First-principles data

When La₂CuSi in No. 47 (on the lattice of La2AgSi) is calculated with optB88-vdW, the DOS near E_F (about ±0.2 eV) is 0.862 states/eV per atom and the Fermi velocity averaged over the Fermi surface is 3.126 10⁵ m/s.
When InGa₂N₃ in No. 44 is calculated with DFT (PBEsol), the d_max from In to its first coordination shell is 2.153 Å.
We ran r2SCAN meta-GGA on VSiW in No. 107 and found that its volume per atom is 13.8 Å³ per atom.
When L12 ZrRh₃ is calculated with DFT-LDA, the lowest Γ-point phonon frequency excluding acoustic modes (imaginary reported as negative) is 161.6 cm-1.
We ran r²SCAN+rVV10 on MgZn₂Cl₆ in No. 12 (remark: doubtful: it includes the strain energy of another functional's geometry) and found that its heat of formation is -1.66 eV per atom.
When MgTiZnGa in Pmmm is calculated with HSE06 hybrid DFT, the lowest Γ-point phonon frequency excluding acoustic modes (imaginary reported as negative) is 133.1 cm-1.
When monoclinic barium carbonate in No. 11 (at 4 GPa) is calculated with r2SCAN meta-GGA (remark: without LO-TO splitting), the highest-frequency Γ mode without LO–TO splitting is 1459 cm-1. As measured, BaCO3 (Pnma) at ambient pressure has a highest zone-centre phonon of 1520 cm⁻¹ (unpolarised Raman).
We ran HSE06 hybrid DFT on In₂MnMgF₆ in No. 225 and found that its volume per atom is 14.6 Å³ per atom.